Simulation summary

Cu6SbSn (space group P-6m2); LDA; volume 13.7 Å³ per atom
Bi2H2STe (space group P-3m1); LDA; volume 18.4 Å³ per atom
Cd4MgS4Te (space group R3m); r²SCAN; volume 26.6 Å³ per atom
CoFe4NiPt6 (space group P4/mmm), at 8 GPa; PBEsol; volume 12.8 Å³ per atom
orthorhombic S2Si, -4.5% biaxial strain in the (010) plane; r2SCAN+D3(BJ); volume 23.0 Å³ per atom; vs lab value: unstrained S2Si (Ibam): volume 24.65 Å³/atom (diffraction)
SnMn3STe3 (space group P3m1); SevenNet-l3i5 (machine-learned potential); volume 32.7 Å³ per atom
NbO8Sc2Ta (space group Pnc2); MACE-MPA-0 (machine-learned potential); volume 11.9 Å³ per atom
BiCa2KO5 (space group Immm); HSE06; volume 15.4 Å³ per atom
Cu8Ge (space group I4/mmm), -0.5% biaxial strain in the (001) plane; PET-MAD-S 1.6 (machine-learned potential); volume 11.8 Å³ per atom
O3SrTi (space group I4/m); PBEsol; volume 13.9 Å³ per atom; vs lab value: O3SrTi (Pm-3m): volume 11.91 Å³/atom (diffraction)
NiReSn (space group P-43m), at 20 GPa; PBEsol; volume 15.1 Å³ per atom
Al5As4In2P3 (space group R3m); HSE06; volume 23.3 Å³ per atom
Nb5MoSn2 (space group P-4m2), -1% biaxial strain in the (001) plane; SOGGA11; volume 18.2 Å³ per atom
STe4Zn5 (space group I-4); optPBE-vdW; volume 27.8 Å³ per atom
Cd4P2RbSb (space group R-3m); PET-OMat-S (machine-learned potential); volume 28.5 Å³ per atom
GePdZr (space group Pnma); HSE06; volume 17.0 Å³ per atom
Ge5S5SeSn (space group P3m1), -3% biaxial strain in the (10-10) plane; PBEsol (remark: doubtful: the cells may differ in a second way, such as a distortion that only some of them made, so their differences needn't come from the stated change); volume 20.0 Å³ per atom
Ge3SiZr2 (space group C2); r²SCAN; volume 17.7 Å³ per atom
Cd3S3TeZn (space group P3m1), at 1 GPa; SG4; volume 25.0 Å³ per atom
CuPt2Zn (space group Cmmm); TM; volume 13.6 Å³ per atom
Ca3Pt4Y (space group I4/mmm), +0.75% uniaxial strain along [001]; PET-OMAD-S (machine-learned potential); volume 20.3 Å³ per atom
Ge3Pd2 (space group P6_3/mmc); rVV10; volume 18.5 Å³ per atom
Pt2SnY (space group P6_3/mmc), +3% uniaxial strain along [1-100]; PET-OMAD-S (machine-learned potential); volume 19.9 Å³ per atom
cubic perovskite BaO3Ti, at 16 GPa; rigid-ion Morse (force field); volume 11.8 Å³ per atom; vs lab value: BaO3Ti (Pm-3m) at ambient pressure: volume 12.89 Å³/atom (diffraction)